Simulation summary

- ZnS (P3m1), +1.2% equibiaxial strain in (0001): PBE a 3.896 Å, cell parameter along the c axis 49.96 Å, ρ$_{calc}$ 3.941 g/cc, mean nearest-neighbour (NN) spacing 2.361 Å, shortest S–X distance (X in the first shell) 2.359 Å, longest center-to-vertex distance in the S coordination polyhedron 2.377 Å [experiment: unstrained ZnS (α (hexagonal), P63mc): density 4.09 g/cm³ (theoretical density)]
- Nb$_3$WNi$_4$Si$_4$ (Pm), -2.4% equibiaxial strain in (001), other strain components zero: LDA electronic density of states near the Fermi level (within about 0.4 eV) 0.553 states/eV per atom, strain energy per atom 27.48 meV per atom, average of the two in-plane principal stresses (tension taken as positive) -15.18 GPa
- Fe$_5$CrO$_8$ (P2/m): PBE+U net magnetic moment μ 0.71 μB/atom
- SnGe3Si (R3m): LDA a 4.066 Å, cell parameter along the c axis 49.94 Å, ρ$_{calc}$ 5.082 g/cc, mean nearest-neighbour (NN) spacing 2.452 Å
- Sr$_3$ScNbO$_7$ (I4mm), constrained to the Sr$_3$GaNbO$_7$ lattice: PBEsol mean nearest-neighbour (NN) spacing 2.084 Å, average Sc-site bond length (5 nearest neighbors) 1.987 Å
- zinc-blende AlP (F$\bar{4}$3m): r²SCAN energy relative to wurtzite -5.40 meV per atom
- Zn$_3$S$_2$Se (P3m1), under an applied pressure of 6 GPa: PBE+D3 calculated lowest direct band-gap energy E$_{dir}$ 1.763 eV
- ordered IrPtGe$_{0.5}$Si$_{0.5}$ (P3m1): PET-OMat-S (machine-learned potential) ΔE$_f$ -0.32 eV atom⁻¹
- w-BN, ε = +3% along [0001], all other strain components zero: r²SCAN (remark: without LO-TO splitting) highest optical phonon frequency at Γ 1121 cm^-1 [experiment: unstrained BN (hexagonal, AA' stacking, P63/mmc): highest zone-centre phonon 1367 cm⁻¹ (infrared spectroscopy)]
- BiPS4 (Cmcm): LAK hole effective mass (harmonic mean over directions) 1.291 m_e
- Cd$_3$S$_2$Se (P3m1): PBEsol calculated energy gap 0.48 eV
- MnRhIn2 (Fm-3m), at 3 GPa: LDA electronic density of states near the Fermi level (within about 0.2 eV) 0.932 states/eV per atom, ⟨v$_F$⟩ 3.244 10⁵ m/s, spin polarization near the Fermi level -47.71 %, highest spin moment of any atom 3.232 μB
- ordered Mg$_{0.5}$Zn$_{0.5}$F$_2$ (Cmmm): GW (G0W0@PBE) calculated energy gap 9.11 eV
- MnCu$_2$Hf$_2$F$_{14}$ (P1): PBE+U highest spin moment of any atom 4.630 μB
- ordered NiGe$_{0.5}$Si$_{0.5}$ (Pmc2$_1$): PBEsol electronic density of states near the Fermi level (within about 0.2 eV) 0.278 states/eV per atom
- GaAlNAs (P3m1): PBEsol mean atomic volume 16.0 Å³/atom
- ordered W$_{0.25}$Mo$_{0.75}$Se$_{1.75}$Te$_{0.25}$ (P3m1): LDA calculated lowest direct band-gap energy E$_{dir}$ 1.216 eV
- wurtzite GaP: PBE mean atomic volume 21.3 Å³/atom [experiment: GaP (F-43m): volume 20.24 Å³/atom (diffraction)]
- zinc-blende ZnSe: GW (G0W0@PBE) calculated energy gap 2.35 eV [experiment: band gap 2.67 eV (300 K, direct)]
- PtTiN2 (R-3m): PBEsol electronic density of states near the Fermi level (within about 0.2 eV) 0.647 states/eV per atom, ⟨v$_F$⟩ 3.719 10⁵ m/s
- GaAl$_5$As$_6$ (Pmm2), +3% equibiaxial strain in (001): PBE CBM effective mass 0.08 m_e
- elpasolite Cs$_2$NaYCl$_6$: PET-MAD-S 1.6 (machine-learned potential) Hill-averaged shear modulus G$_H$ 12.58 GPa, Young's modulus E in the Hill approximation 31.42 GPa, second-order elastic constant C$_{11}$ 43.06 GPa, second-order elastic constant C$_{12}$ 9.76 GPa, second-order elastic constant C$_{44}$ 10.41 GPa, ν (Hill average) 0.249
- ordered W$_{0.25}$Mo$_{0.75}$S$_{0.75}$Se$_{1.25}$ (P3m1), +3% equibiaxial strain in (0001), other strain components zero: GFN1-xTB (tight binding) hole effective mass (harmonic mean over directions) 1.224 m_e, strain energy per atom 17.93 meV per atom, average of the two in-plane principal stresses (tension taken as positive) 4.831 GPa
- Zr$_2$CB (P4/mmm): PBEsol second-order elastic constant C$_{13}$ 87.12 GPa, second-order elastic constant C$_{33}$ 426.1 GPa, second-order elastic constant C$_{44}$ 105.2 GPa, ν (Hill average) 0.239, speed of sound (longitudinal, polycrystalline) 7.623 km/s, polycrystalline shear wave velocity 4.464 km/s
- EuLuCuS$_3$ (Cmcm): PBE+U ΔE$_f$ -1.93 eV atom⁻¹
- tetradymite-type Sb$_2$SeTe$_2$, +1.5% shear, axes [11$\bar{2}$0] and [0001]: PBE+D3(BJ) (remark: without LO-TO splitting) highest optical phonon frequency at Γ 180 cm^-1 [experiment: unstrained Sb2SeTe2 (rhombohedral tetradymite-type, R-3m): highest zone-centre phonon 168 cm⁻¹ (300 K, polarised micro-Raman)]
- ordered AlAs$_{0.5}$Sb$_{0.5}$ (P3m1), ε_[1$\bar{1}$00] = -1%, uniaxial: LDA frequency of the lowest Γ-point optical mode (negative values denote imaginary frequencies) 39.78 cm^-1
- orthorhombic Ca2Si (Pnma), -3% uniaxial strain along [010]: r²SCAN (remark: without LO-TO splitting) highest optical phonon frequency at Γ 275 cm^-1
- Pb$_2$Zn$_5$S$_6$Se (R3m): SevenNet-l3i5 (machine-learned potential) (remark: without LO-TO splitting) highest optical phonon frequency at Γ 303 cm^-1
- ordered PbZr$_{0.5}$Ti$_{0.5}$O$_3$ (R3m): SCAN (remark: doubtful: it includes the strain energy of another functional's geometry) relative energy E$_{rel}$ (reference: Pmm2 structure) -2.51 meV per atom
- Sr$_2$RuFeO$_6$ (P4/mmm): PET-OMat-S (machine-learned potential) mean atomic volume 12.5 Å³/atom
- ordered Sn$_{0.25}$Ge$_{0.75}$Te (C2/m): PBE (remark: doubtful: it includes the strain energy of another functional's geometry) ΔE$_f$ -0.12 eV atom⁻¹